* GaIrLi₂ (space group F4̄3m, cubic), substitutional mercury impurity at the gallium site, 1 in 8: r²SCAN electronic DOS in a window of about ±0.4 eV centered on the Fermi energy 0.273 states/eV per atom
* rhombohedral tungsten(IV) sulfide, atomically thin sheet, 1 layer: DFT-LDA CBM depth below vacuum 3.95 eV
* CoPt (space group P2/m, monoclinic), (001) face, 6.5 Å film: r²SCAN E_vac − EF 5.28 eV
* copper (space group Fm3̄m, cubic): GGA-PBEsol cell volume per atom 11.3 Å³ per atom; vs observed: volume 11.81 Å³/atom (diffraction)
* MgZn3S4 (space group P3m1), neutral Mg vacancy, 32-atom cell: r²SCAN (remark: doubtful: the moment doesn't fit the electron count, so bands are partly filled on this k-mesh) M_tot per cell 1.564 μ_B, maximum local spin moment 0.240 μ_B
* MoSSe (space group P3m1, trigonal), atomically thin sheet, 1 layer: SCAN (remark: doubtful) ionization potential (IP) 5.45 eV
* Ge₂SbScSe₅, substitutional cadmium impurity at the antimony site in a sheet, 1 in 4: BLYP (remark: doubtful: it includes the strain energy of another functional's geometry) substitution energy E_sub -0.65 eV
* delta-hafnium(III) nitride: WC electronic DOS in a window of about ±0.4 eV centered on the Fermi energy 0.290 states/eV per atom
* NiCu2 (space group Fm-3m): SevenNet-l3i5 (machine-learned potential) cell volume per atom 13.7 Å³ per atom
* Mg₂N₄SiSn (space group I4̄, tetragonal), substitutional oxygen impurity at the nitrogen site, 1 in 16: GGA-PBE substitution energy E_sub -1.74 eV
* WC-type CrC (space group P-6m2), (11-20) surface, 6.7 Å film: PW91 (remark: doubtful) E_vac − EF 4.29 eV
* FeB-type titanium monosilicide, (001) face, 12.4 Å film: GGA-PBEsol calculated energy gap 0.00 eV; vs observed: bulk TiSi (Pnma): band gap 0 eV (metallic, no gap)
* lithium gallium disulfide (space group P3̄m1, trigonal): GGA-PBEsol calculated energy gap 1.37 eV; vs observed: LiGaS2 (Pna21): optical gap 4.02 eV (at 80 K, from a Tauc plot of absorption, on a single crystal)
* dhcp metallic silver: GGA-PBEsol electronic DOS in a window of about ±0.2 eV centered on the Fermi energy 0.273 states/eV per atom, avg. Fermi velocity vF 13.54 10⁵ m/s
* Co₂NiSi₆ (space group C2/m, monoclinic), neutral hydrogen interstitial, 36-atom cell: r²SCAN electronic DOS in a window of about ±0.4 eV centered on the Fermi energy 0.194 states/eV per atom
* CNNbTi (space group R3m, rhombohedral): GGA-PBE electronic DOS in a window of about ±0.2 eV centered on the Fermi energy 0.354 states/eV per atom, avg. Fermi velocity vF 6.161 10⁵ m/s
* C₃Nb₂Ta (space group P2/m, monoclinic), substitutional titanium impurity at the tantalum site, 1 in 4: GGA-PBEsol electronic DOS in a window of about ±0.4 eV centered on the Fermi energy 0.344 states/eV per atom
* molybdenum mononitride (space group P6₃/mmc, hexagonal), substitutional manganese impurity at the molybdenum site (site 1 of 2), 6.25% Mn: GGA-PBEsol lattice parameter a 2.827 Å, c 11.28 Å, doped-site bond distance d_avg, averaged over the 6 nearest neighbours 2.143 Å, relative change in volume per atom -0.735 %
* AgGaTe2 (space group I-42d): WC cell volume per atom 30.2 Å³ per atom; vs observed: volume 29.51 Å³/atom (diffraction)
* Ga₃PSb₂ (space group I4̄m2, tetragonal), (100) face, 8.5 Å film: PET-OMAD-S+D3(BJ) (machine-learned potential) E_surf 0.83 J m⁻²
* Al₄AsGaSb₄ (space group P1, triclinic), (010) face, 4.3 Å film: r²SCAN calculated lowest direct band-gap energy E_dir 1.783 eV
* HfZr₄ (space group P6̄m2, hexagonal): LAK electronic DOS in a window of about ±0.4 eV centered on the Fermi energy 0.845 states/eV per atom
* elemental manganese (space group P4₁32, cubic), (001) face, 7.4 Å film: GGA-PBE (remark: doubtful) electronic DOS in a window of about ±0.2 eV centered on the Fermi energy 1.551 states/eV per atom
* Mo₂W₃ (space group C2/m, monoclinic): GGA-PBE minimum nearest-neighbour distance 2.746 Å
* GeSnTe₂ (space group P4/mmm, tetragonal), (110) face, 15.3 Å film: HSE (remark: doubtful: the step to a band edge, which was taken from another method's bands, may not hold here) calculated lowest direct band-gap energy E_dir 0.283 eV
* MoS₈Ta₂W (space group Cm, monoclinic): GGA-PBE (remark: doubtful: it includes the strain energy of another functional's geometry) mixing energy relative to W₃MoS₈ and Ta₃MoS₈ in the Cm structure 6.432 meV per atom
* Pt₃S₂Te₄ (space group R3, rhombohedral): PET-OMat-S (machine-learned potential) compression modulus 43 GPa
* potassium strontium orthovanadate (space group Pnma, orthorhombic), substitutional yttrium impurity at the strontium site, 1 in 4: GGA-PBE M_tot per cell 1.001 μ_B, maximum local spin moment 0.497 μ_B
* β-AlGaO₃ (space group C2/m, monoclinic), (100) face, 5.9 Å film: GGA-PBE CBM depth below vacuum 3.86 eV
* rhombohedral barium metatitanate (space group R3m, rhombohedral), substitutional zirconium impurity at the titanium site, under +1% of biaxial strain in the (0001) plane, 1 in 7: GGA-PBEsol substitution energy E_sub -0.82 eV
* NbC (space group F-43m), (110) surface, 3.4 Å film: rev-vdW-DF2 electronic DOS in a window of about ±0.2 eV centered on the Fermi energy 1.063 states/eV per atom
* rutile WO2 (space group P42/mnm), (100) surface, 10.0 Å film: GGA-PBE E_vac − EF 5.89 eV; vs observed: WO2 (P21/c): work function 4.95 eV